DFT results

Q: What does r2SCAN+D3(BJ)+SOC give for Ta2C (R-3m)?
A: The mean density of states in a window of roughly ±0.2 eV centred on E_F is 0.481 states/eV per atom and the average v_F is 3.516 10⁵ m/s.

Q: What does GGA-PBEsol give for Mg₃Zn₂Te₅ (No. 119) (remark: doubtful: two programs disagree under PBEsol)?
A: The lowest q = 0 optical phonon frequency ν_opt (minus sign if imaginary) is 12.38 cm^-1 and the birefringence Δn (n_e − n_o) is -0.060.

Task: estimate the SOGGA result for Mg3GeO (Pm-3m).
Answer: isotropic aggregate V_P 6.768 km s⁻¹, polycrystalline transverse sound velocity 4.151 km s⁻¹ and Θ_D (elastic) 555.5 K

In experiments on unstrained Ba2LaRuO6 (P-1), the volume is 15.59 Å³/atom (diffraction).
Task: estimate the HISS result for Ba₂LaRuO₆ (No. 148) (-0.75% (0001) biaxial strain) (remark: not the ground state).
Answer: atomic volume 15 A^3/atom

Q: What does GGA-PBEsol give for NbMo3 (Immm)?
A: The lowest q = 0 optical phonon frequency ν_opt (minus sign if imaginary) is 178.8 cm^-1, the λ is 0.279 and the electronic MFP λ_e (T = 300 K) is 17.57 nm.

Task: estimate the r²SCAN result for Sn₂Ge₃Si₃ (No. 8).
Answer: mean separation ⟨d⟩ between germanium and its 4 closest neighbors 2.490 Å and mean separation ⟨d⟩ between tin and its 4 closest neighbors 2.609 Å

Task: estimate the r²SCAN result for Ti4Bi2Sb5As (Amm2) (-1.2% biaxial strain in the (010) plane).
Answer: atomic volume 21 A^3/atom

Q: What does r²SCAN give for HfZr₂ (No. 191) (-0.5% (0001) biaxial strain)?
A: The mean density of states in a window of roughly ±0.2 eV centred on E_F is 0.694 states/eV per atom, the average v_F is 3.896 10⁵ m/s, the E(ε) − E(0) is 0.849 meV per atom and the mean in-plane normal stress in the tension-positive convention is -1.217 GPa.

Q: What does HSE give for InGaAlAs₃ (No. 156) (+3% [0001] uniaxial strain)?
A: The theoretical VBM–CBM gap is 0.8 eV.

Q: What does r²SCAN give for Sr₂LiSi (No. 38) (constrained to the Sr₂CuSi lattice)?
A: The electrical resistivity at 300 K is 107 micro-ohm cm.

Task: estimate the GGA-PBEsol result for Hf2TiN (P63/mmc).
Answer: mean density of states in a window of roughly ±0.2 eV centred on E_F 0.911 states/eV per atom, arithmetic mean of the Voigt and Reuss shear moduli 85.73 GPa, Young's modulus (Voigt–Reuss–Hill average) 217.4 GPa, single-crystal elastic constant C11 290.9 GPa, single-crystal elastic constant C12 114.8 GPa and single-crystal elastic constant C13 72.83 GPa

Task: estimate the r²SCAN result for LaCuTe (P4/nmm).
Answer: mean density of states in a window of roughly ±0.2 eV centred on E_F 0.148 states/eV per atom

Task: estimate the GGA-PBEsol result for calcium dioxide (No. 63).
Answer: atomic volume 14 A^3/atom

Q: What does HSEsol give for BaPd₂Zn (No. 166)?
A: The mean density of states in a window of roughly ±0.2 eV centred on E_F is 0.330 states/eV per atom and the average v_F is 7.430 10⁵ m/s.

Task: estimate the r²SCAN result for Pd₂CuSn (No. 139) (-3% (010) biaxial strain).
Answer: mean density of states in a window of roughly ±0.2 eV centred on E_F 0.333 states/eV per atom, average v_F 9.357 10⁵ m/s and mean in-plane normal stress in the tension-positive convention -3.384 GPa

Task: estimate the AM05 result for CdGeTeO₆ (No. 149) (remark: doubtful: it includes the strain energy of another functional's geometry).
Answer: ΔH_f -1.2 eV per atom

Task: estimate the r²SCAN result for V₂PdAsS₄ (No. 164).
Answer: atomic volume 17 A^3/atom

Q: What does r²SCAN give for CoPd3Ni8 (C2/m)?
A: The density is 9.918 g/cm^3, the avg. NN distance r_NN is 2.474 Å, the lattice parameter a is 7.330 Å, the b lattice parameter is 7.333 Å, the c lattice constant is 5.591 Å and the lattice angle β of the conventional cell is 109.2 degrees.

Q: What does GGA-PBEsol give for TiGeO₄ (No. 65)?
A: The atomic volume is 10 A^3/atom.

Task: estimate the HSE result for BaSiS3 (C2/m) (on the lattice of BaSiSe3).
Answer: theoretical E_g^dir 4.196 eV

Task: estimate the PET-OMat-S (machine-learned potential) result for TiRu₃ (No. 221).
Answer: atomic volume 14 A^3/atom

Q: What does GGA-PBEsol give for BaSrSbF (P4/nmm)?
A: The Θ_D (elastic) is 168.6 K.

Task: estimate the HSE12+SOC result for LaRuRh2B (P4/mmm) (on the lattice of ScRuRh2B).
Answer: mean density of states in a window of roughly ±0.2 eV centred on E_F 0.360 states/eV per atom

Task: estimate the r2SCAN+rVV10 result for Ba₂Ca₄HfO₈ (No. 139).
Answer: electron band mass 0.61 mₑ

Q: What does LDA give for Zn₅S₄Te (No. 44)?
A: The electron band mass is 0.14 mₑ.

Task: estimate the HSE result for Mg₂HfZn₃ (No. 123).
Answer: atomic volume 18 A^3/atom

Q: What does GGA-PBEsol give for Zr₂SbP (No. 194)?
A: The ΔH_f is -1.2 eV per atom.

Task: estimate the PET-OMat-S (machine-learned potential) result for Ti2PdN (R-3m) (remark: without LO-TO splitting).
Answer: highest optical phonon frequency at Γ 605 cm^-1

Task: estimate the HSE result for CdInAsS (No. 160).
Answer: theoretical VBM–CBM gap 0.7 eV

Task: estimate the HISS+SOC result for Cu3Au-type TiPt₃ (remark: without LO-TO splitting).
Answer: highest optical phonon frequency at Γ 180 cm^-1

Q: What does PET-OMAD-S+D3(BJ) (machine-learned potential) give for LiMgZrAu (No. 216)?
A: The ΔH_f is -0.4 eV per atom.

Task: estimate the GGA-PBEsol result for ZrNi₂Cu (No. 123).
Answer: atomic volume 13 A^3/atom